Simulation summary

Formula; Symmetry; System; Theory; Remark; Result; measured
Mg6B14O25(PO4)Cl; F23, no. 196; -; r2SCAN; -; calculated E_g 6.22 eV; -
Ir3Pt7Ge2; P3m1, no. 156; -; r2SCAN+rVV10; -; calculated E_g 0.00 eV; -
Cs6TlPb5Br18; P-1, no. 2; (010) slab; r2SCAN+rVV10; perhaps lowered by a distortion; E_surf 0.23 J/m2; -
Ca4LaAsSe4; I4/m, no. 87; -; r2SCAN+rVV10; -; E_f -2.20 eV/atom; -
Hf3TiO6; Cmm2; -; r2SCAN; -; magnetic moment 0.00 μB per atom; -
Y3MnSi5; P-62m, no. 189; -; r2SCAN; -; volume 19.1 A^3/atom; -
HfTi3C3N; R3m, no. 160; -; r2SCAN; -; magnetic moment 0.00 μB per atom; -
ScInS3; P3m1, no. 156; -; r2SCAN+rVV10; -; "shear modulus G 19 GPa; tensile modulus 50 GPa"; -
CuGa3Se5; P1; -; r2SCAN+rVV10; -; "ρ 5.35 g/cm3; formation energy ΔE_cp relative to the most competing phases -3 meV/atom; energy of cohesion 3.61 eV/atom"; -
Sr2Hf3Zn7; R-3m; -; r2SCAN+rVV10; -; "elongation of the Wulff polyhedron 1; flatness of the minimum-surface-energy crystal shape 3.11; area fraction of the dominant facet family in the Wulff shape 63 %; mean specific surface energy of the Wulff polyhedron 0.78 J/m2; E_f of a 5 nm nanoparticle -0.072 eV/atom; sphericity of the Wulff shape 0.73"; -
alpha-Ti2O3; -; -; PBEsol; -; bulk elastic modulus 232 GPa; bulk modulus 207.6 GPa (adiabatic)
Sr4SmAsS4; I4/m, no. 87; -; r2SCAN+rVV10; 4f moments left out; magnetic moment 0.00 μB per atom; -
TlGaTe2; C2/c; -; r2SCAN+rVV10; -; magnetic moment 0.00 μB per atom; -
CsIr2B2; I4/mmm, no. 139; (001) slab, differently terminated; r2SCAN; -; E_surf 0.65 J/m2; -
YTiNbO6; P21/c, no. 14; -; r2SCAN; -; "shear modulus G 79 GPa; tensile modulus 205 GPa"; -
PmCdF5; P-1, no. 2; -; r2SCAN+rVV10; 4f moments left out; magnetic moment 0.00 μB per atom; -
GaAsO3; P6322, no. 182; (0001) slab; r2SCAN; -; E_surf 0.03 J/m2; -
LuSc2WRu4; Fd-3m, no. 227; (311) slab; r2SCAN; -; E_surf 2.47 J/m2; -
Zr5CdP4Te2; P-3m1, no. 164; -; r2SCAN; -; "ρ 6.01 g/cm3; formation energy ΔE_cp relative to the most competing phases 84 meV/atom; energy of cohesion 5.21 eV/atom; Fermi-level density of states 0.39 per eV per atom"; -
Ga7BN8; Cm, no. 8; -; HSE06; -; E_f -0.52 eV/atom; -
Mn5Ga12; Amm2; -; r2SCAN; -; magnetic moment 0.24 μB per atom; -
BaSrSiO4; P212121; -; PBEsol; -; "donor level depth E_C − E_D (hydrogenic model) 45.43 meV; donor Bohr radius 11.2 Å; total (electronic + ionic) dielectric constant ε_0 for screening of a point charge 14.4"; -
Ge3Te2O12; P213, no. 198; -; HSE06; -; magnetic moment 0.00 μB per atom; -
Mg5InAl9Te20; I-4; (101) surface; r2SCAN+rVV10; -; E_surf 0.58 J/m2; -
Ti4Co7Si4; P-4m2; -; r2SCAN; -; "shear modulus G 109 GPa; tensile modulus 278 GPa"; -
La2NI2; R-3m, no. 166; -; r2SCAN+rVV10; -; "ρ 6.12 g/cm3; formation energy ΔE_cp relative to the most competing phases 156 meV/atom; energy of cohesion 4.83 eV/atom; Fermi-level density of states 0.41 per eV per atom"; -
RbCuSc2O4; P-6m2, no. 187; -; HSE06; -; E_f -2.65 eV/atom; -
orthorhombic Sc2Mo3O12; -; -; r2SCAN; -; "ρ 3.07 g/cm3; formation energy ΔE_cp relative to the most competing phases -66 meV/atom; energy of cohesion 6.12 eV/atom"; -
ThGe; P63/mmc, no. 194; -; r2SCAN; -; volume 29.1 A^3/atom; ThGe (Fm-3m): volume 27.45 Å³/atom (diffraction)
Ca8Sn2Te9; P-3m1, no. 164; -; r2SCAN; -; magnetic moment 0.00 μB per atom; -
LiCe2Os3; C2/m, no. 12; -; r2SCAN; -; E_f -0.12 eV/atom; -
B3AsP2; Cmc21, no. 36; (010) slab; r2SCAN+rVV10; -; E_surf 1.67 J/m2; -